Computed values

| crystal | space group | case | functional | remark | result | experiment |
|---|---|---|---|---|---|---|
| Y2GaAlO6 | P-6m2 | - | SevenNet-l3i5 (machine-learned potential) | - | cell volume per atom 12 Å³ per atom | - |
| GaIn2P2As | P3m1 | - | DFT (LDA) | - | formation energy -0.3 eV atom⁻¹ | - |
| sodium manganese silver oxide Na2Mn2Ag3O6 | P-31m | - | PBE+U | - | cell parameter a 5.633 Å; unit-cell parameter c 6.232 Å | - |
| TaNbCN | Cm | - | DFT-r2SCAN | - | density of states within about 0.2 eV of the Fermi energy 0.513 states/eV per atom; mean Fermi velocity ⟨v_F⟩ 3.445 10⁵ m/s | - |
| calcium beryllium germanide CaBe2Ge2 | P4/nmm | - | DFT-PBEsol | - | density of states within about 0.2 eV of the Fermi energy 0.160 states/eV per atom | - |
| tungsten molybdenum sulfide WMo3S12 | - | atomically thin sheet | DFT-PBE | - | workfunction 5.3 eV | - |
| gallium phosphide GaP | R-3m | +1.2% biaxial strain in the (0001) plane | DFT-PBE | - | strain energy E_s 3.020 meV per atom; ⟨σ_∥⟩ (tension positive) 1.908 GPa | - |
| indium gallium telluride InGa7Te8 | P3m1 | - | DFT (LDA) | doubtful: the gap is so narrow that the bands may be inverted | hole conductivity effective mass (directional harmonic mean) 0.073 m_0 | - |
| CeRuPO | P4/nmm | at 20 GPa | DFT (LDA) | - | cell volume per atom 14 Å³ per atom | - |
| Mg2SnGeO6 | R3 | - | rigid-ion Morse (force field) | - | B_0 203 GPa | - |
| cobalt nickel silicide CoNiSi4 | R-3m | +1% biaxial strain in the (10-10) plane | GFN1-xTB (tight binding) | - | cell volume per atom 14 Å³ per atom | - |
| B4N3As | P-6m2 | - | PET-OMat-S+D3(BJ) (machine-learned potential) | - | cell volume per atom 12 Å³ per atom | - |
| HfAuTeSe | R3m | at 8 GPa | DFT-PBEsol | - | cell volume per atom 20 Å³ per atom | - |
| SnGeSb4S8 | Cm | on the lattice of SnGeSb4Se8 | DFT (LDA) | - | calculated minimum direct band gap 0.647 eV | - |
| cesium telluride Cs2Te | Fm-3m | - | DFT (LDA) | - | cell volume per atom 53 Å³ per atom | - |
| magnesium tin oxide MgSnO2 | P4mm | - | DFT (LDA) | doubtful | hole conductivity effective mass (directional harmonic mean) 2.620 m_0 | - |
| lead zirconium oxide PbZrO3 | P4mm | - | DFT-r2SCAN | doubtful | calculated minimum direct band gap 3.078 eV | - |
| HfSSe | - | atomically thin sheet, +3.2% uniaxial strain along a shortest lattice vector, other dimensions held | MACE-MPA-0 (machine-learned potential) | - | strain energy E_s 8.494 meV per atom; uniaxial stress (tension positive) 2.066 N/m | - |
| Ni2GeSi | Pmc21 | - | WC | - | density of states within about 0.2 eV of the Fermi energy 0.292 states/eV per atom | - |
| calcium zinc phosphide CaZn2P2 | P-3m1 | -2% biaxial strain in the (0001) plane | DFT (LDA) | - | cell volume per atom 18 Å³ per atom | unstrained CaZn2P2 (P-3m1): volume = 19.31 Å³/atom (diffraction) |
| lithium thallium tin antimonide LiTlSnSb2 | P-4m2 | - | PET-OMat-S (machine-learned potential) | - | formation energy -0.1 eV atom⁻¹ | - |
| Zr-Ti compound ZrTi2 | P6/mmm | +1.5% biaxial strain in the (0001) plane | SevenNet-0 (machine-learned potential) | - | min. optical phonon freq. at Γ (imag. as negative) -56.38 cm-1 | - |
| magnesium zinc telluride Mg3Zn5Te8 | Pm | - | PET-MAD-S 1.6 (machine-learned potential) | - | cell volume per atom 30 Å³ per atom | - |
| W-Ru-Co compound WRu2Co | P4/mmm | - | DFT-PBE | - | crystallographic density D_x 13.70 g/cm^3; mean nearest-neighbour distance 2.667 Å; cell parameter a 3.791 Å; unit-cell parameter c 3.754 Å; average W-site bond length (12 nearest neighbors) 2.672 Å | - |